orthorhombic ordered GaAs₀.₅Sb₀.₅ [#25]; r2SCAN; formation energy -0.32 eV per atom
tetragonal SrMgAgSn₂ [#119], uniaxially strained by +3% along [001]; r2SCAN; mean transverse strain -0.762 %
tetragonal RhCoP [#129]; r2SCAN; formation energy -0.61 eV per atom
Y3Ru2Pt [P4/mmm], on the lattice of Y3Ru2Ni; rMGGAC; density of states within about 0.2 eV of the Fermi level 0.378 states/eV per atom
monoclinic Ga₃AlN₂SbP [#8]; HSE06; density of states within about 0.4 eV of the Fermi level 0.171 states/eV per atom; highest zone-centre vibration of the computed cell 625.6 cm⁻¹
tetragonal Mn₂IrGe [#123]; r2SCAN+rVV10; volume 13.9 Å³ per atom
monoclinic LaYTl₂TeS₃ [#6]; LDA (remark: doubtful: it includes the strain energy of another functional's geometry); energy of mixing from LaYTl2S4 and LaYTl2Te4 in the P2/m structure 23.05 meV/atom
tetragonal V₂In [#139], uniaxially strained by +1.5% along [001]; HSE06; density of states within about 0.2 eV of the Fermi level 0.431 states/eV per atom; mean Fermi velocity 5.548 10⁵ m/s; energy relative to the unstrained cell 1.966 meV/atom; uniaxial stress, positive in tension 2.553 GPa
rhombohedral ordered Sc₀.₂₅Al₀.₇₅N [#160]; r2SCAN; density 3.316 g/cm³; mean distance to the nearest neighbour 1.913 Å; lattice constant a 3.166 Å; lattice constant c 31.48 Å; mean distance from the Sc site to its 4 nearest neighbours 2.046 Å
In2SnSe5 [P1]; PBEsol; bulk modulus 16 GPa
tetragonal ordered Cs₁.₅Rb₀.₅Te [#115]; HSE06; lowest optical phonon at the zone centre (negative if imaginary) 36.24 cm⁻¹
cubic Ba₂GaTaO₆ [#225]; PBEsol; lowest optical phonon at the zone centre (negative if imaginary) 125.8 cm⁻¹; mean electronic relative permittivity 4.900; long-wavelength refractive index (mean over directions) 2.214; birefringence (extraordinary less ordinary index) 0.000
Mo2Pt2Se7Te [P3m1], on the lattice of Zr2Pt2Se7Te; LDA; magnetic moment 0.00 μB per atom
cubic MgO₂ [#205], -4.5% (001) biaxial strain; HISS; calculated band gap 8.04 eV; vs expt.: MgO2 (Pa-3): optical gap 4.41 eV (nanostructure, UV-Vis absorption)
YSc3O8 [Cm], +0.8% biaxial strain in the (010) plane; PBEsol; energy relative to the unstrained cell 1.135 meV/atom; mean in-plane stress, positive in tension 2.087 GPa
tetragonal ordered Mg₀.₅Cd₀.₅Se [#141]; PBEsol; highest zone-centre vibration of the computed cell 214.3 cm⁻¹
Mo6IrCu [P4/mmm]; r2SCAN; density 11.58 g/cm³; mean distance to the nearest neighbour 2.743 Å; lattice constant a 3.916 Å; lattice constant c 7.774 Å; mean distance from the Cu site to its 12 nearest neighbours 2.746 Å
tetragonal Zn₃Al₂ [#139]; PBEsol; density of states within about 0.2 eV of the Fermi level 0.274 states/eV per atom; Drude plasma energy (mean over directions) 10.90 eV; Drude plasma energy (in the basal plane) 11.09 eV; Drude plasma energy (along c) 10.52 eV; resistivity times mean free path, ρλ (mean over directions) 6.494 10⁻¹⁶ Ω m²; resistivity times mean free path, ρλ (in the basal plane) 6.292 10⁻¹⁶ Ω m²
monoclinic HfTi₂S₃Se₂Te [#8]; HSE06+D3(BJ); calculated band gap 0.00 eV
MgHgZn2S4 [R3m], -2.4% biaxial strain in the (0001) plane; DD-RSH-CAM; calculated smallest direct gap 2.419 eV
Ca6ZrSe8 [Fm-3m]; r2SCAN+D3(BJ)-ATM; electron effective mass 0.68 electron masses
rhombohedral Ge₆SiC [#160], uniaxially strained by -0.5% along [0001]; optB86b-vdW; density of states within about 0.2 eV of the Fermi level 0.070 states/eV per atom
monoclinic SrInClBr₂ [#11], (001) plane strained biaxially by +2.4%, remaining dimensions unchanged; HSE12s; calculated band gap 3.77 eV
tetragonal ordered Hf₀.₅Zr₀.₅O₂ [#88]; r2SCAN+SOC; calculated band gap 4.87 eV
tetragonal Ti₃Pt₂Al [#123]; HSEsol; volume 15.1 Å³ per atom
monoclinic RbKAuP [#11]; PET-OMAD-S (machine-learned potential); volume 28.7 Å³ per atom
cubic Ta₃VC₄ [#221]; BEEF-vdW; volume 10.8 Å³ per atom
Al4P3Sb [I-42m], on the lattice of Ga4P3Sb; HSE06; calculated band gap 1.69 eV
tetragonal SrYPb₄ [#119]; PBEsol (remark: without LO-TO splitting); highest zone-center phonon 129 cm⁻¹
orthorhombic MgNb₂O₅ [#63], fixed MgTi₂O₅ cell; optB88-vdW; density of states within about 0.4 eV of the Fermi level 0.327 states/eV per atom
LaNiSb [F-43m], on the lattice of LuNiSb; HSE06; magnetic moment 0.00 μB per atom
monoclinic In₃AlPAs₃ [#8]; PBEsol; formation energy -0.25 eV per atom